Compound  Space group  Case  Method  Remark  Atomic volume [Å³/atom]  experimental value
hexagonal InKO2  P6_3/mmc, hexagonal  -  r2SCAN+D3(BJ)-ATM  -  14.3  -
monoclinic InLiMg2Se4  Cm, monoclinic  -  SG4  -  25.9  -
monoclinic Sn3Si5GeC3  Cm, monoclinic  -1.5% equibiaxial strain in (001)  r²SCAN  -  17.8  -
chalcopyrite zinc germanium diarsenide  -  -  PET-OMAD-S (machine-learned potential)  -  22.4  volume = 22.40 Å³/atom (diffraction)
trigonal Ga3InTe3S  P3m1, trigonal  -1% equibiaxial strain in (0001)  rVV10  -  30.3  -
RhSn  P213  -  HSE03  -  17.0  volume = 16.90 Å³/atom (diffraction)
rhombohedral Al2ScCNO  R-3m, rhombohedral  +3% axial strain in the [11-20] direction  r2SCAN+rVV10  -  11.2  -
rhombohedral ScLuO2  R-3m, rhombohedral  -  MS-B86bl  -  16.3  -
rhombohedral RuW  R3, rhombohedral  -  GGA-PBEsol  -  14.8  -
monoclinic HfCs2Cl4Br2  C2/m, monoclinic  -  HSE  -  35.1  -
BiAlO2S  P4mm  -  GGA-PBEsol  -  15.2  -
tetragonal NaP3  I4/mcm, tetragonal  -  LDA  -  22.4  -
trigonal tribarium diarsenide (Ba3As2)  P-3m1, trigonal  -  LDA  -  35.1  -
Cs2LiAuF6  I4/mmm  -  r²SCAN  -  17.5  -
Zn6S5Te  Cm  -  r2SCAN+D4  -  20.7  -
MgCu2HfTe4  I-42m  -  r²SCAN  -  29.9  -
monoclinic PtScMg  P2_1/m, monoclinic  -  vdW-DF3-opt2  -  18.4  -
trigonal Al2Ga4N3P3  P3m1, trigonal  -  HISS  -  15.0  -
tetragonal PbHgCu2S4  I-42m, tetragonal  pressure: 2 GPa  GGA-PBEsol  -  21.1  -
monoclinic Na3KCs2H4F2  C2, monoclinic  -  GGA-PBEsol  -  19.8  -
ZnZr3  Pmm2  -  MS1  -  20.9  -
cubic zirconium(IV) carbide  -  -  TM  -  12.9  volume = 12.98 Å³/atom (298 K, diffraction)
cubic AlAgCs2Cl6  Fm-3m, cubic  -  r2SCAN+D3(BJ)  -  26.2  -
Rb2TlInO4  P2/m  -  r2SCAN+D3(BJ)-ATM  -  16.0  -
tetragonal RuNdSi3  I4mm, tetragonal  -  PBEsol+U  doubtful: the cell isn't fully relaxed  17.5  -
tetragonal PdNiPt8  P4/m, tetragonal  -  HSE  doubtful  15.0  -
orthorhombic MoHf3CN3  Amm2, orthorhombic  -  HSE  -  11.4  -
Ba2AlGa3O8  P1  -  HSE  -  15.7  -
rhombohedral trimagnesium dinitride (Mg3N2)  R-3c, rhombohedral  pressure: 16 GPa  r²SCAN  -  10.7  -
monoclinic Ga2AuPt3Mg4  C2, monoclinic  +3% equibiaxial strain in (001)  PET-OMAD-S (machine-learned potential)  -  18.1  -
tetragonal AlNi2  I4/mcm, tetragonal  pressure: 8 GPa  r2SCAN-L  -  11.5  -
monoclinic ReSSe  C2/m, monoclinic  -  r2SCAN+rVV10  -  18.5  -